| crystal | space group | system | experiment | theory | remark | result |
|---|---|---|---|---|---|---|
| orthorhombic Na2Pd3O4 | Immm | Fe-for-Pd substitution (Fe(Pd)) (site 2 of 2), site fraction 1/12 | - | DFT (r2SCAN) | - | substitutional energy -1.16 eV |
| rhombohedral strontium disilicide | R-3m | neutral interstitial H atom (H(i)), periodic cell with 24 atoms | - | mBEEF | - | average DOS within approximately ±0.4 eV of the Fermi level 0.194 states/eV per atom |
| PtCu2 | I41/amd | (101) surface, 10.9 Å film | - | MS-PBEl | doubtful: it includes the strain energy of another functional's geometry | surface energy γ 2.07 J m-2 |
| cubic MoCoSi | F-43m | (110)-oriented surface, 7.8 Å thick film | - | DFT (PBEsol) | - | surface energy γ 2.11 J m-2 |
| monoclinic Bi6SeS5Te3 | Cm | - | - | GAM | doubtful | directional harmonic mean hole mass ⟨1/mh*⟩⁻¹ 1.393 m_0 |
| tetragonal MoSn2O6 | P42/mnm | (001)-oriented surface, 14.6 Å thick film | - | DFT (PBEsol) | - | net magnetic moment μ 0.06 μB per atom |
| monoclinic W3MoGe2Si6 | Pm | neutral vacancy on the Si sublattice (V(Si)) (next to 4 Ge, 1 Mo, 1 Si and 4 W), 24-atom host supercell, chemical potentials taken from the elemental phases | - | DFT (r2SCAN) | - | formation energy 2.22 eV |
| orthorhombic RbKC2 | Pnma | - | - | SCAN+rVV10 | - | calculated band gap 4.10 eV |
| hexagonal GdPt2In | P63/mmc | (10-10)-oriented surface, 7.9 Å thick film | - | DFT (PBEsol) | - | vacuum work function 3.89 eV |
| hexagonal BiSF | P63mc | (11-20)-oriented surface, 6.0 Å thick film | - | DFT (r2SCAN) | - | CBM depth below vacuum 3.25 eV |
| Ca2Ni3P4 | P-4m2 | neutral Ni vacancy (site 2 of 3), 36-atom cell | - | N12 | - | average DOS within approximately ±0.4 eV of the Fermi level 0.487 states/eV per atom |
| TbCuSb2 | P4/nmm | - | ordered moment 7.8 μB (for Tb, 1.4 K, neutron powder diffraction) | PBEsol+SOC | - | average DOS within approximately ±0.2 eV of the Fermi level 1.925 states/eV per atom; largest single-site spin moment (m_max) 5.628 μ_B; maximum absolute site-resolved orbital moment m_orb 1.800 μ_B |
| orthorhombic AuCu2Mg | F222 | - | - | DFT (PBEsol) | - | calculated band gap 0.00 eV |
| monoclinic InAl2B2As5 | Cm | (010)-oriented surface, 7.5 Å thick film | - | HISS | doubtful: it includes the strain energy of another functional's geometry | surface energy γ 0.70 J m-2 |
| monoclinic Ni2PdSi4 | Cm | - | - | hybrid DFT (HSE06) | doubtful: it includes the strain energy of another functional's geometry | ΔH_mix relative to Pd3Si4 (C2/m) and Ni3Si4 (C2/m) 32.53 meV/atom |
| ZnSc2SnN4 | Pm | - | - | WC | doubtful: it includes the strain energy of another functional's geometry | formation energy -0.87 eV atom⁻¹ |
| zinc-blende GaAs | F-43m | Br substituting for As, 1 in 27 | - | r²SCAN+rVV10 | doubtful | substitutional energy 1.79 eV |
| Sc2HfZn6 | P6/mmm | neutral Hf-on-Sc antisite, 27-atom cell | - | DFT (r2SCAN) | - | average DOS within approximately ±0.4 eV of the Fermi level 0.608 states/eV per atom |
| orthorhombic Ti2N2O | Cmc21 | - | - | DFT-LDA | doubtful | directional harmonic mean hole mass ⟨1/mh*⟩⁻¹ 1.906 m_0 |
| rhombohedral Pd2Sn4Sb | R-3m | neutral Sb antisite on the Pd site (Sb(Pd)), 28-atom host supercell, chemical potentials taken from the elemental phases | - | PET-OMat-S (machine-learned potential) | - | formation energy 1.57 eV |
| Zr4ZnIn | C2/m | (010) surface, 7.8 Å film | - | DFT (r2SCAN) | - | average DOS within approximately ±0.2 eV of the Fermi level 0.828 states/eV per atom |
| trigonal NiCuSn2 | P-3m1 | In-for-Sn substitution (In(Sn)), site fraction 1/18 | - | HISS | - | average DOS within approximately ±0.4 eV of the Fermi level 0.277 states/eV per atom |
| Sr4Sb2N | I4/mmm | - | - | PET-OMat-S (machine-learned potential) | - | second-order elastic constant C44 15.67 GPa; Poisson's ratio (Hill) 0.291; polycrystalline longitudinal sound velocity 3.736 km s⁻¹; polycrystalline transverse sound velocity 2.028 km s⁻¹; elastic Debye temperature θD 212.7 K |
| BaYZn2Ge2 | - | (11-20)-oriented film, ≈8-Å-thick layer with the outermost Zn substituted by Hg, indices in the ordered crystal's lattice basis | - | hybrid DFT (HSE06) | - | average DOS within approximately ±0.2 eV of the Fermi level 0.496 states/eV per atom |
| CaCu4Zn4 | - | (101)-oriented film, roughly 11 angstroms thick, using the ordered phase's crystallographic axes | - | DFT (PBEsol) | - | average DOS within approximately ±0.2 eV of the Fermi level 0.430 states/eV per atom |
| hexagonal MgLaSn | P63/mmc | - | - | DFT (r2SCAN) | - | lattice constant a 4.831 Å; c 17.02 Å |
| orthorhombic Co5Pt6Cu | Cmmm | (010)-oriented surface, 5.7 Å thick film | - | DFT (PBEsol) | - | average distance from each atom to its closest neighbor 2.596 Å; film thickness t from the outermost nuclear positions 3.758 Å; shortest interatomic distance 2.562 Å |
| Ta5Nb2Ni6 | - | (10-11)-oriented film, roughly 8 angstroms thick, using the ordered phase's crystallographic axes | - | hybrid DFT (HSE06) | - | calculated band gap 0.00 eV |
| orthorhombic CsFe2Se3 | Cmcm | (110)-oriented surface, 22.1 Å thick film | - | hybrid DFT (HSE06) | - | average DOS within approximately ±0.2 eV of the Fermi level 0.253 states/eV per atom; near-EF spin polarization 99.38 %; largest single-site spin moment (m_max) 2.630 μ_B |
| orthorhombic CoGa2 | Fddd | (010)-oriented surface, 8.7 Å thick film | - | DFT (r2SCAN) | - | surface energy γ 1.41 J m-2 |
| CuAgCr2Sn2Se8 | Imm2 | - | - | DFT (PBEsol) | - | net magnetic moment μ 0.42 μB per atom |
| orthorhombic Ti8NbWN10 | Cmmm | - | - | DFT (r2SCAN) | - | average DOS within approximately ±0.4 eV of the Fermi level 0.439 states/eV per atom |